Simulation summary

Formula, Symmetry, System, experimental value, Method, Remark, Result
CuNiAs, F-43m, -, -, DFT (r2SCAN), -, formation energy -0.1 eV per atom
AlIn₂AsSb₂, I-4m2, +4.5% biaxial strain parallel to (001), -, LAK, -, calculated smallest direct gap 0.316 eV
Y₂S₂Te, Immm, -, -, PET-OMAD-S (machine-learned potential), -, mean lattice thermal conductivity at 300 K 2.926 W/(m K); mean lattice thermal conductivity at 300 K with a single isotope of each element 2.943 W/(m K)
AuAgY₂Ca₂Se₂Te₄, Amm2, -, -, SevenNet-0 (machine-learned potential), -, volume 28 Å³ per atom
Ga₂SrTe₄, I422, -, "Ga2SrTe4 (I4/mcm): band gap = 0.93 eV (powder, 295 K, diffuse reflectance)", GW (G0W0@HSE06), -, calculated band gap 1.5 eV
TaNb4, I4/mmm, -, -, rev-vdW-DF2, -, volume 18 Å³ per atom
InGaB2P3Sb, Cm, -, -, optB88-vdW, -, density of states within about 0.2 eV of the Fermi level 0.126 states/eV per atom
Ta₂BaO₆, P-31m, +0.8% biaxial strain parallel to (0001), -, PET-OMat-S (machine-learned potential), -, mean lattice thermal conductivity at 300 K 3.059 W/(m K); lattice thermal conductivity across the c axis at 300 K 3.758 W/(m K); lattice thermal conductivity along the c axis at 300 K 1.660 W/(m K); mean lattice thermal conductivity at 300 K with a single isotope of each element 3.062 W/(m K)
GaInB₂N₄, Amm2, -, -, vdW-DF-C09, -, mean electron effective mass 0.28 electron masses
AuK₂F, R-3m, -, -, DFT (r2SCAN), -, hole mass (harmonic mean over directions) 1.623 m_e
GaYMgO₄, Imma, -, -, DFT (PBEsol), doubtful, hole mass (harmonic mean over directions) 1.474 m_e
Sn₂LaMg, P4/mmm, -, -, MACE-MPA-0 (machine-learned potential), -, formation energy -0.6 eV per atom
Mo₃ReV₄, Fmmm, -, -, hybrid DFT (HSE06), -, bulk modulus 266 GPa
NiCaBa, P2₁/m, -, -, hybrid DFT (HSE06), -, volume 36 Å³ per atom
LaRhGa3, Fmm2, -, -, PET-OMAD-S (machine-learned potential), -, highest zone-centre vibration of the computed cell 248.5 cm⁻¹
La2PtSn3, Imm2, -, -, DFT (r2SCAN), -, volume 28 Å³ per atom
Zr5Zn, P-62m, +2.25% shear strain between [1-100] and [11-20], -, DFT (PBEsol), without LO-TO splitting, highest zone-center phonon frequency 190 cm⁻¹
AlGa₂InP₄, P-42m, +1% biaxial strain parallel to (001), -, hybrid DFT (HSE06), -, calculated band gap 2.1 eV
PbSn₄S₂Se₃, Imm2, -, -, DFT (PBEsol), "doubtful: differences from other cells or methods may come from unequal k-meshes, smearings or other settings", highest zone-centre vibration of the computed cell 191.7 cm⁻¹
GaZnAsS, R3m, -, -, hybrid DFT (HSE06), -, formation energy -0.7 eV per atom
In2B5Sb7, R3m, -, -, DFT (PBEsol), -, density of states within about 0.4 eV of the Fermi level 0.209 states/eV per atom
ZnBeTe₂, Pmc2₁, -, -, PET-OMAD-S+D3(BJ) (machine-learned potential), -, shear modulus (Hill average) 30.86 GPa; Young's modulus (Hill average) 78.87 GPa; Poisson's ratio (Hill average) 0.278; longitudinal speed of sound in a polycrystal 4.196 km/s; transverse speed of sound in a polycrystal 2.327 km/s; elastic Debye temperature 267.5 K
Ti₃N₄, C2/m, -, -, PET-OMAD-S (machine-learned potential), -, volume 10 Å³ per atom
Sn₂Cs₂Cl₅I, Amm2, "ε_biax = +2% in the (001) plane, all other strains zero", -, hybrid DFT (HSE06), -, "calculated smallest direct gap 2.154 eV; energy relative to the unstrained cell 4.331 meV/atom; mean in-plane stress, positive in tension 0.849 GPa"